Simulation summary

[PBEsol+D3(BJ)] clinopyroxene MgGeO3 (C2/c), at 1.5 GPa: m_e* = 0.34 m0
[SCAN] InBSb2 (R3m): electronic DOS in a window of about ±0.2 eV centered on the Fermi energy = 0.162 states/eV per atom, ⟨v_F⟩ = 4.396 10⁵ m/s
[DFT (r2SCAN)] orthorhombic K1 O6 Sc1 Ti2 (Amm2, No. 38), under an applied pressure of 10 GPa: directionally averaged hole effective mass (harmonic mean) = 1.478 m0
[PBE0@PBE] Bi2 S3 Sb2 Se1 Te2, two-dimensional (2D) nanosheet: conduction band minimum below the vacuum level = 4.52 eV
[MACE-MPA-0 (machine-learned potential)] rock-salt AgCl (Fm-3m, No. 225), -1% (111) biaxial strain: ΔE vs. the undeformed cell = 0.416 meV/atom, average in-plane stress (tensile positive) = -0.297 GPa
[PBE+D3] ZnSiN2 (P3m1), +2.25% biaxial strain in the (0001) plane: V/N = 11.0 Å³ per atom
[GFN1-xTB (tight binding)] SiGe (P3m1): Debye temperature from elastic constants = 386.8 K
[DFT-PBE] norsethite BaMgC2O6 (R-3m, No. 166), +1.5% (10-10) biaxial strain: directionally averaged hole effective mass (harmonic mean) = 1.885 m0, ΔE vs. the undeformed cell = 1.987 meV/atom, average in-plane stress (tensile positive) = 1.904 GPa
[WC] orthorhombic LaTaO4, -3.6% (001) biaxial strain: calculated E_g^dir = 3.677 eV
[MACE-MPA-0 (machine-learned potential)] cubic Se2 Zr1 (Fm-3m, No. 225) (remark: without LO-TO splitting): highest Γ-point phonon frequency = 133 cm^-1
[vdW-DF-C09] rhombohedral S1 Se1 Zn2 (R3m, No. 160): bulk modulus B = 72 GPa
[DFT-PBE] orthorhombic C5 Hf1 Ta2 V2 (Immm, No. 71), +1.6% (010) biaxial strain: calculated band gap = 0.00 eV
[DFT-PBEsol] orthorhombic O6 Pb2 Ti1 Zr1 (Pmm2, No. 25), -0.5% (001) biaxial strain: calculated E_g^dir = 2.282 eV
[PW91] WTi2VO8 (Pmmm), -1% uniaxial strain along [100]: magnetization M = 0.17 μB per atom
[DFT (r2SCAN)] hexagonal Mo1 Ru1 (P-6m2, No. 187): electronic DOS in a window of about ±0.2 eV centered on the Fermi energy = 0.844 states/eV per atom, ⟨v_F⟩ = 5.292 10⁵ m/s
[PBEsol0] wurtzite InAs (remark: doubtful: the run may have ended in a false, metastable or unconverged electronic or spin state): calculated band gap = 0.00 eV; vs experiment: InAs (wurtzite, P63mc): band gap 0.48 eV (nanostructure, 10 K, polarized photocurrent spectroscopy)
[DFT-PBEsol] PtPI, sheet, +4% biaxial strain in its plane: calculated E_g^dir = 1.188 eV
[AM05] orthorhombic Co1 Fe2 (Fmmm, No. 69): V/N = 11.0 Å³ per atom
[WC] MgCu2-type ZrV2: electronic DOS in a window of about ±0.2 eV centered on the Fermi energy = 1.871 states/eV per atom
[HSE06@PBE] monoclinic O4 Si1 Sn1 (P2, No. 3), +1.2% (100) biaxial strain: calculated band gap = 3.99 eV
[PET-OMAD-S (machine-learned potential)] monoclinic Ge5 Si3 Sn2 (Cm, No. 8): Debye temperature from elastic constants = 305.9 K
[SCAN] monoclinic Ta1 W7 (C2/m, No. 12): electronic DOS in a window of about ±0.2 eV centered on the Fermi energy = 0.374 states/eV per atom
[GW (G0W0@PBE)] cubic O4 Si1 Ti1 (F-43m, No. 216), under an applied pressure of 3 GPa: calculated E_g^dir = 7.205 eV
[r2SCAN0] ScInGa2O6 (P3m1): calculated band gap = 4.77 eV
[DFT-PBEsol] trigonal Mo1 N2 W1 (P-3m1, No. 164) (remark: without LO-TO splitting): highest Γ-point phonon frequency = 631 cm^-1
[TASK] trigonal Br1 C2 Sc3 (P-3m1, No. 164), keeping the Sc3C2Cl lattice (remark: doubtful): directionally averaged hole effective mass (harmonic mean) = 0.722 m0
[DFT-PBE] tetragonal Mg1 O2 Zn1 (P-4m2, No. 115), -0.75% (001) biaxial strain (remark: without LO-TO splitting): highest Γ-point phonon frequency = 520 cm^-1
[DFT-PBE] rhombohedral Al4 N1 P3 (R3m, No. 160): enthalpy of formation = -0.58 eV atom⁻¹
[PET-OMAD-S+D3(BJ) (machine-learned potential)] trigonal Ga1 In3 Se4 (P3m1, No. 156): minimum optical phonon frequency ω_min at the Γ point (imaginary modes negative) = 21.53 cm^-1
[PET-OMAD-S (machine-learned potential)] tetragonal Pb3 Se1 Sn1 Te3 (P4/mmm, No. 123), -0.5% axial strain in the [110] direction: V/N = 31.5 Å³ per atom
[r2SCAN+rVV10] Nb2 S3 Se1, two-dimensional (2D) nanosheet (remark: doubtful: it includes the strain energy of another functional's geometry): enthalpy of formation = -1.10 eV atom⁻¹
[DFT-PBE] rhombohedral La3 O6 Sc1 (R-3, No. 148): unit-cell parameter a = 10.04 Å, lattice constant c = 11.51 Å, mass density = 5.532 g/cm3, mean distance to the closest neighbouring atom = 2.235 Å, shortest La nearest-neighbour distance = 2.385 Å, d_max from La to its first coordination shell = 2.514 Å